Computed values

| compound | space group | case | theory | remark | result | lab value |
|---|---|---|---|---|---|---|
| CdS | P63mc | at 3 GPa | DFT (PBE) | - | a-axis length 4.123 Å; lattice constant c 33.63 Å; crystal density 4.846 g/cm³; mean distance to the closest neighbouring atom 2.524 Å; shortest S–neighbor distance in the first coordination shell 2.523 Å; first-shell S bond distance (max.) 2.525 Å | CdS (greenockite, P63mc) at ambient pressure: density = 4.9 g/cm³ (298 K) |
| Ge3Si | C2/m, no. 12 | - | MACE-MPA-0 (machine-learned potential) | - | average volume per atom 22.5 Å^3/atom | - |
| W2O3S3 | Cmm2, no. 35 | at 4 GPa | RPBE | doubtful | electronic density of states near the Fermi level (within about 0.2 eV) 0.119 states/eV per atom | - |
| HfZr3C2N2 | Cm, no. 8 | - | DFT-LDA | - | a-axis length 10.72 Å; cell parameter along the b axis 3.233 Å; lattice constant c 5.595 Å; crystal density 8.770 g/cm³; mean distance to the closest neighbouring atom 2.271 Å; conventional unit cell angle β 100.0 degrees | - |
| GaBN2 | R3m, no. 160 | - | DFT-LDA | - | polycrystalline shear wave velocity 5.153 km/s; ΘD (elastic) 838.0 K | - |
| SrPbHfTiO6 | Pmm2 | -3.6% uniaxial strain along [100], other dimensions held | DFT (PBE) | - | effective mass of electrons 0.82 m₀ | - |
| InGaSb2 | P3m1, no. 156 | +3.6% shear, axes [1-100] and [0001] | DFT (PBEsol) | - | strain energy per atom 2.435 meV atom⁻¹; τ_shear 0.689 GPa | - |
| Ca2ZrTiO6 | Amm2, no. 38 | at the lattice parameters of Pb2ZrTiO6 | TPSS | - | computed band-gap energy 3.12 eV | - |
| GaAl3N4 | P-43m, no. 215 | at 12 GPa | HSE06 hybrid DFT | - | computed lowest direct bandgap 4.709 eV | GaAl3N4 (alloy, P63mc): band gap = 5.2 eV (film, doped, 295 K, photoluminescence) |
| Cd2HgSSe2 | I-4m2, no. 119 | - | r2SCAN meta-GGA | without LO-TO splitting | ω_max(Γ) 251 1/cm | - |
| Si5Ge3 | P-43m | - | r2SCAN meta-GGA | - | lowest Γ-point phonon frequency excluding acoustic modes (imaginary reported as negative) 108.0 1/cm | - |
| AgIn | P-6m2, no. 187 | +2% [11-20] uniaxial strain | MS2 | - | electronic density of states near the Fermi level (within about 0.2 eV) 0.278 states/eV per atom | - |
| PbCd3Se2Te2 | Pm, no. 6 | biaxial ε∥ = -2.4%, (010) plane | DFT (PBE) | - | computed lowest direct bandgap 1.017 eV | - |
| AuNi2 | I4/mmm, no. 139 | - | DFT (PBE) | - | magnetization M 0.33 Bohr magnetons per atom | - |
| YScGaN3 | P3m1, no. 156 | - | PET-OMat-S (machine-learned potential) | - | bulk modulus B 174 GPa | - |
| TiV2NbS8 | Cmm2 | - | LAK | - | electronic density of states near the Fermi level (within about 0.4 eV) 0.602 states/eV per atom | - |
| ScPb2SbO6 | Imm2 | -1.6% biaxial strain in the (100) plane | DFT-LDA | - | directional harmonic mean hole mass ⟨1/mh*⟩⁻¹ 0.602 m₀; strain energy per atom 5.428 meV atom⁻¹; half-trace of the in-plane stress tensor (compression negative) -4.247 GPa | - |
| PbSiF6 | R-3 | -1% biaxial strain in the (10-10) plane | SevenNet-0 (machine-learned potential) | - | average volume per atom 15.5 Å^3/atom | - |
| Ti3W9Al4 | C2, no. 5 | biaxial ε∥ = +0.8%, (001) plane | EAM (force field) | - | strain energy per atom 3.101 meV atom⁻¹; half-trace of the in-plane stress tensor (compression negative) 3.589 GPa | - |
| K2WF4Cl2 | P4/mmm, no. 123 | - | DFT (PBE) | - | heat of formation -1.77 eV atom⁻¹ | - |
| IrNiSi4 | P4/mmm, no. 123 | - | PET-OMat-S (machine-learned potential) | without LO-TO splitting | ω_max(Γ) 424 1/cm | - |
| FeCo2Ga | Cmmm | +2% biaxial strain in the (001) plane | DFT (PBEsol) | - | first-shell Fe bond distance (max.) 2.466 Å; εzz (z normal to the (001) plane) -2.471 % | - |
| InFe3O6 | C2/m, no. 12 | - | PBE+U | - | heat of formation -1.67 eV atom⁻¹ | - |
| RuCoNiSi6 | P3m1, no. 156 | +1% [1-100] uniaxial strain | r2SCAN meta-GGA | - | electronic density of states near the Fermi level (within about 0.2 eV) 0.305 states/eV per atom | - |
| NbC | F-43m | +1.5% uniaxial strain along [111], other dimensions held | r2SCAN meta-GGA | - | computed band-gap energy 0.00 eV | unstrained NbC (Fm-3m): band gap = 0 eV (a metal, no gap) |
| In5Sb4Bi | R3m, no. 160 | +0.75% [0001] uniaxial strain | DFT (PBEsol) | - | average volume per atom 35.5 Å^3/atom | - |
| Hf2Ta3C5 | R-3m, no. 166 | - | DFT (PBEsol) | - | average volume per atom 11.5 Å^3/atom | - |
| GeSn4C | Imm2, no. 44 | - | DFT (PBEsol) | - | average volume per atom 25.7 Å^3/atom | - |
| ScAlN2 | Pna21, no. 33 | - | DFT (PBE) | - | crystal density 3.361 g/cm³; mean distance to the closest neighbouring atom 1.949 Å; a-axis length 5.794 Å; cell parameter along the b axis 6.797 Å; lattice constant c 5.016 Å; shortest Al–X distance (X any atom) 1.895 Å | - |
| NaInI2O6 | Pc, no. 7 | biaxial ε∥ = -0.75%, (001) plane | HSE06@PBE | - | computed lowest direct bandgap 1.897 eV | - |
| Ba4BiSb | Cmmm, no. 65 | - | DFT (PBE) | - | average volume per atom 45.5 Å^3/atom | - |
| Cs2Ti6V2O17 | C2/m, no. 12 | - | r2SCAN meta-GGA | - | max. atomic spin moment ms 1.020 μ_B | - |